DFT results

cadmium chloride, atomically thin sheet, biaxial in-plane strain ε = -0.8% by LDA => IP 7.9 eV
CoNiO4, atomically thin sheet, +1% uniaxial strain along the shortest lattice vector by WC => density of states N(E) averaged over approximately E_F ± 0.2 eV 0.449 states/eV per atom, spin polarization near E_F -90.68 %, maximum atom-resolved spin moment 0.758 μ_B, E_strained − E_unstrained 0.953 meV per atom, 2D uniaxial stress σ (positive in tension) 1.358 N/m
V3B4 in Immm, +2% biaxial strain in the (010) plane by PW91 => density of states N(E) averaged over approximately E_F ± 0.2 eV 0.421 states/eV per atom
molybdenum disulfide, atomically thin sheet, +0.75% uniaxial strain along the shortest lattice vector by PBEsol => lowest Γ-point phonon frequency excluding acoustic modes (imaginary reported as negative) 283.6 cm-1
BaPbSn2O6 in Amm2, #38, +0.5% equibiaxial strain in (001) by r2SCAN => hole eff. mass (directional harmonic avg.) 1.437 mₑ, E_strained − E_unstrained 0.684 meV per atom, half-trace of the in-plane stress tensor (compression negative) 1.560 GPa
zinc telluride in F-43m, #216 by HSE06@PBE => calculated lowest direct bandgap 1.898 eV; vs observed: band gap 2.26 eV (cubic, 300 K)
SiGe in I-4m2 by PET-OMAD-S (machine-learned potential) (remark: without LO-TO splitting) => maximum zone-center phonon frequency (no LO-TO splitting) 467 cm-1; vs observed: Si0.5Ge0.5 (diamond-type random alloy, Fd-3m): highest zone-centre phonon 490 cm⁻¹ (film, 300 K, Raman scattering)
TiCoNiSi3 in R3m, -2% biaxial strain in the (0001) plane by PBE => strain perpendicular to the (0001) plane 1.819 %
Bi4S3Te3 in R3m, #160 by MACE-MPA-0+D3(BJ) (machine-learned potential) => lowest Γ-point phonon frequency excluding acoustic modes (imaginary reported as negative) 20.45 cm-1
Pb3S2Se in C2/m, #12 by PET-OMat-S (machine-learned potential) => volume 28 Å³ per atom
Sr2ZrSnO6 in P4/mmm, #123 by MACE-MPA-0 (machine-learned potential) => energy relative to the Amm2 phase 0.31 meV per atom
Ta3NbO10 in Amm2, #38, uniaxially strained by +1.5% along [100], zero transverse strain by HSE06 => calculated band gap 4.1 eV